DFT results

| compound | space group | system | expt. | method | remark | result |
|---|---|---|---|---|---|---|
| tetragonal Sr$_{4}$Sb$_{2}$O | I4mm, tetragonal | - | - | LDA | doubtful | formation energy per atom -1.86 eV per atom |
| 2H-silver aluminum oxide | - | biaxial ε$_{∥}$ = +2.4%, (11-20) plane | unstrained AgAlO2 (P63/mmc): volume 11.09 Å³/atom (diffraction) | PBEsol | - | cell volume per atom 11.4 Å^3/atom |
| rhombohedral Li$_{2}$CaMgBr$_{6}$ | R3, rhombohedral | - | - | SevenNet-l3i5 (machine-learned potential) | - | c$_{44}$ 11.52 GPa; isotropic Poisson ratio (VRH) 0.303; longitudinal sound velocity v$_{l}$ (polycrystalline) 3.393 km s⁻¹; polycrystalline transverse sound velocity 1.804 km s⁻¹; θ$_{D}$ from the mean sound velocity 200.3 K |
| tetragonal AgCuZnGeTe$_{4}$ | I-4, tetragonal | - | - | SOGGA | - | formation energy per atom -0.08 eV per atom |
| hexagonal SnSSe | P6$_{3}$mc, hexagonal | biaxial ε$_{∥}$ = +2%, (0001) plane | - | r2SCAN+D3(BJ) | - | minimum optical phonon frequency ω$_{min}$ at the Γ point (imaginary modes negative) 24.51 cm⁻¹ |
| Ca2Ag5Al2 | P4/mmm | - | - | LDA | doubtful | density of states within about 0.2 eV of the Fermi energy 0.450 states/eV per atom |
| rhombohedral KBe$_{2}$BO$_{3}$F$_{2}$ | R32, rhombohedral | C2 before optimization | - | SevenNet-l3i5+D3(BJ) (machine-learned potential) | - | relative total energy (R-3c phase taken as zero) -0.35 meV/atom |
| tetragonal Ti$_{2}$Mo$_{2}$Ru | I4/mmm, tetragonal | uniaxial [100] strain of -2.4% | - | MACE-MPA-0 (machine-learned potential) | - | cell volume per atom 15.3 Å^3/atom |